(110)-oriented Zr₄CN₃ surface (P4/mmm, no. 123), d_slab = 4.6 Å by HSE06 hybrid DFT → calculated band gap 0.00 eV
(11-20)-oriented KScO₂ surface (P6₃/mmc, no. 194), d_slab = 8.0 Å by HSE06 hybrid DFT → calculated band gap 3.33 eV
IrIn (C2/m, no. 12) by DFT-LDA → calculated band gap 0.00 eV
(110)-oriented ordered Hf₀.₆Zr₀.₄C surface (I4/mmm, no. 139), d_slab = 4.6 Å by HISS → calculated band gap 0.00 eV
Hf₂Zn₃, film, in (001) orientation,, ~8 Å thick, outermost Zn replaced by Hg by DFT (PBEsol) → calculated band gap 0.00 eV
(100)-oriented LaIr₂GeP surface (P4/nmm, no. 129), d_slab = 6.2 Å by HSE06 hybrid DFT → calculated band gap 0.00 eV
lutetium orthophosphate (LuPO₄) (I4₁/a, no. 88), (001) surface, d_slab = 5.5 Å by HISS → calculated band gap 7.37 eV [lab value: bulk LuPO4 (I41/amd): optical gap = 8.6 eV (host exciton creation energy)]
Ta₂CoIrGe₂ (Pmc2₁, no. 26) by DFT-LDA → calculated band gap 0.00 eV
(110)-oriented Fe₆CoPt₂Ni surface (P4mm, no. 99), d_slab = 7.7 Å by HSEsol → calculated band gap 0.00 eV
(001)-oriented TaNiGe surface (Pnma, no. 62), d_slab = 10.7 Å by HSE06 hybrid DFT → calculated band gap 0.00 eV
PdNb₂Te₆ (C2/m, no. 12) by rVV10 → calculated band gap 0.00 eV
Bi₅SbSe₂Te₇ (Cm, no. 8), two-dimensional crystal, number of layers: 1 by HSE06+D3 → calculated band gap 1.16 eV
(110)-oriented Y₄RuPt₃ surface (P4/mmm, no. 123), d_slab = 4.8 Å by DFT (PBEsol) → calculated band gap 0.00 eV
(11-20)-oriented FeCo₃ surface (R-3m, no. 166), d_slab = 4.9 Å by DFT (PBEsol) → calculated band gap 0.00 eV
MoRu₆, film, in (001) orientation,, approx. thickness: 12 Å, orientation: {210} (parent cubic basis) by DFT-LDA → calculated band gap 0.00 eV
ordered WSe₀.₅Te₁.₅ (Pmc2₁, no. 26), two-dimensional crystal, number of layers: 1 by HSE12s → calculated band gap 1.50 eV